C2H4Cl2HgN4 (P21/c): theory against experiment

### Volume
| source | value | notes |
|---|---|---|
| lab | 14.27 Å³/atom | 298 K, diffraction |
| r²SCAN+rVV10 | 13.49 Å³/atom | calculated |